Calculated properties

[r2SCAN, for the best-conducting or the mean polarisation] Ag1 Ba1 Mg4 in #51: energy ħω_pl of the lowest plasma resonance (highest-conductivity or mean polarisation) = 8.93 eV
[Boltzmann equation in r2SCAN+rVV10, with Se's mass set to 127.6] ordered Mg0.8Zn0.2Se in #160, temperature: 300, grain: 1, mass of: Se, mass: 127.6: directionally averaged κL at 300 K from the r2SCAN phonon BTE with one element's mass altered = 13.02 W/m·K, lattice thermal conductivity along the most conductive direction at 300 K (BTE, r2SCAN, atomic mass of one element changed) = 13.85 W/m·K, smallest principal component of the lattice thermal conductivity tensor at 300 K from the Boltzmann transport equation with r²SCAN and a modified mass for one element = 11.34 W/m·K, κL,max/κL,min at 300 K (r²SCAN, BTE, mass of one element modified) = 1.22, direction-averaged κL at 300 K without isotope scattering (r2SCAN phonon BTE, modified atomic mass for one element) = 14.00 W/m·K, r²SCAN BTE mode-averaged phonon linewidth normalized by frequency at 300 K with mass substitution on one element = 0.75 %
[hybrid DFT (HSE06)] Ca1 Ga2 S4 in #14: enthalpy of formation = -1.26 eV per atom
[DFT (r2SCAN)] CuInSnSe4 in Imma, (110) surface: E_vac − E_VBM = 5.49 eV
[DFT (r2SCAN)] ordered Sc4.5Al1.5N in #164: calculated density = 3.29 g/cm³, E_hull (compound itself excluded from the hull) = 35 meV per atom, cohesive energy of the solid = 4.94 eV per atom, DOS at the Fermi level = 0.75 per eV per atom
[DFT (r2SCAN)] Mg1 Sn2 Y2 in #127: calculated density = 5.52 g/cm³, E_hull (compound itself excluded from the hull) = 15 meV per atom, cohesive energy of the solid = 4.03 eV per atom, DOS at the Fermi level = 0.30 per eV per atom
[r2SCAN+rVV10] WC-type ZrTe: enthalpy of formation = -1.07 eV per atom
[DFT (r2SCAN)] ordered Sr0.5Ca0.5CO3 in #26: atomic volume = 12.3 Å^3/atom [lab value: volume 12.24 Å³/atom (diffraction)]